| Compound | Symmetry | Case | Functional | Remark | Result | measured |
|---|---|---|---|---|---|---|
| zinc blende SiGe | F-43m | - | PBE | - | isotropic shear modulus μ (Hill approximation) 56.17 GPa; E_VRH 134.3 GPa; stiffness matrix element C11 130.4 GPa; stiffness matrix element C12 45.00 GPa; stiffness matrix element C44 67.48 GPa | - |
| CuZnO2 | P3m1 | - | PBEsol | without LO-TO splitting | highest optical phonon frequency at Γ 485 cm^-1 | - |
| Zr2BiCsO6 | P4/mmm | - | PBEsol | - | conduction-band effective mass 0.36 m_e | - |
| SnTe2 | Fd-3m | (001) in-plane biaxial strain of +3% | PET-MAD-S 1.6 (machine-learned potential) | - | mean atomic volume 34.6 Å³/atom | - |
| VNbN2 | P-6m2 | +2% biaxial strain in the (11-20) plane | PBE | - | mean atomic volume 10.0 Å³/atom | - |
| Al2GaB3N6 | Cm | uniaxial strain ∥ [010]: +1.5%, transverse dimensions constant | PBE+D3(BJ) | - | conduction-band effective mass 0.58 m_e | - |
| CaFe3V4O12 | C2/m | - | PBE+U | - | length of lattice vector a 10.57 angstrom; lattice constant b 7.479 angstrom; c lattice constant 7.492 angstrom; ∠(a, c) of the conventional cell 134.6 deg | - |
| Sn2Au2CuMn3 | Amm2 | uniaxial strain ∥ [100]: +2%, transverse dimensions constant | PET-OMat-S (machine-learned potential) | - | strain-induced change in total energy 2.543 meV per atom; axial stress under uniaxial loading (tensile positive) 2.333 GPa | - |
| ZnSiO3 | C2/m | - | PBE+D3(BJ) | - | formation enthalpy -2.21 eV atom⁻¹ | ZnSiO3 (phase not stated): formation enthalpy -1262 kJ/mol, or -2.616 eV/atom |
| Ru2SrBaO6 | Imm2 | (001) in-plane biaxial strain of -1% | SevenNet-l3i5 (machine-learned potential) | - | mean atomic volume 12.9 Å³/atom | - |
| Sn2InCu3Ag2 | Pm | (100) in-plane biaxial strain of +2% | PET-OMAD-S (machine-learned potential) | - | mean atomic volume 17.8 Å³/atom | - |
| defect pyrochlore TaAgO3 | - | - | r2SCAN | - | conduction-band effective mass 0.45 m_e | - |
| Ni3CoGe2Si2 | Pm | - | PBE | - | mean atomic volume 12.8 Å³/atom | - |
| Mo3WO12 | Pm | [100], [001] shear strain component = +1.8% | PBE | - | calculated minimum direct band gap 2.250 eV | - |
| TiAg4S4 | I-42m | - | MACE-MPA-0 (machine-learned potential) | without LO-TO splitting | highest optical phonon frequency at Γ 345 cm^-1 | - |
| WTaS2Se2 | P3m1 | (0001) in-plane biaxial strain of -0.75% | r2SCAN+rVV10 | - | ε_zz (z normal to the (0001) plane) 0.280 % | - |
| SnGeSi4 | Imm2 | -2.25% biaxial (001) strain at constant perpendicular cell length | PET-OMat-S (machine-learned potential) | without LO-TO splitting | highest optical phonon frequency at Γ 477 cm^-1 | - |
| AlIn2ScO6 | P-6m2 | - | r2SCAN+rVV10 | without LO-TO splitting | highest optical phonon frequency at Γ 765 cm^-1 | - |
| AlB2N3 | C2/m | - | rev-vdW-DF2 | doubtful | orientationally averaged effective hole mass (harmonic average) 1.132 m_e | - |
| NiPt2Pd3Ge3 | Pm | - | r2SCAN+rVV10 | doubtful: it includes the strain energy of another functional's geometry | formation enthalpy -0.46 eV atom⁻¹ | - |
| TaVSi4 | C2/m | - | SCAN | doubtful: it includes the strain energy of another functional's geometry | formation enthalpy -0.33 eV atom⁻¹ | - |
| MoTaSe4 | - | two-dimensional (2D) nanosheet, uniaxial strain ε_yy = -1%, y in-plane and ⊥ shortest lattice vector | LDA (VWN) | - | near-Fermi-level density of states (DOS, window half-width ≈ 0.2 eV) 0.588 states/eV per atom | - |
| pre-perovskite PbTiO3 | I4/m | +2% uniaxial strain along [001] | PET-MAD-S 1.6 (machine-learned potential) | - | strain-induced change in total energy 2.837 meV per atom; axial stress under uniaxial loading (tensile positive) 3.047 GPa | - |
| AlIn2Sb3 | C222 | - | PBEsol | - | volumetric mass density 5.259 g/cc; average distance from each atom to its closest neighbor 2.728 angstrom; length of lattice vector a 6.400 angstrom; lattice constant b 19.18 angstrom; c lattice constant 6.399 angstrom | - |
| RuFeCr2N | P4/mmm | (110) in-plane biaxial strain of -1% | PBEsol | - | ε_zz (z normal to the (110) plane) 0.718 % | - |
| cinnabar HgTe | - | - | PBEsol+D3(BJ) | - | mean atomic volume 27.9 Å³/atom | HgTe (F-43m): volume 33.85 Å³/atom (diffraction) |
| Sc2CuInO4 | P-6m2 | keeping the InCuGa2O4 lattice | MACE-MPA-0 (machine-learned potential) | - | stiffness matrix element C44 34.19 GPa; Poisson's ratio (Voigt–Reuss–Hill average) 0.352 | - |
| TiZrO4 | P21212 | - | PBE | - | lowest zone-centre optic mode frequency (negative when imaginary) 79.36 cm^-1; mean electronic dielectric constant ε_∞ 6.237; n_∞ (orientational average) 2.497 | TiZrO4 (Pbcn): refractive index 2.2 (film, at 500 nm) |
| CuAu-ordered Ga2PAs | P-4m2 | - | PBEsol+D3(BJ)+SOC | - | orientationally averaged effective hole mass (harmonic average) 0.174 m_e | - |
| LaYH6O6 | P-6 | -2.4% biaxial strain in the (0001) plane | PBE | - | conduction-band effective mass 0.52 m_e | - |
| Pt4SSe4Te3 | Cm | (001) in-plane biaxial strain of +1.2% | r2SCAN+D3(BJ) | - | mean atomic volume 22.6 Å³/atom | - |
| AgHgS | Cmcm | - | PET-OMAD-S (machine-learned potential) | doubtful: it relaxed to a cell whose proportions differ from the given one's by over 8% | mean atomic volume 24.3 Å³/atom | - |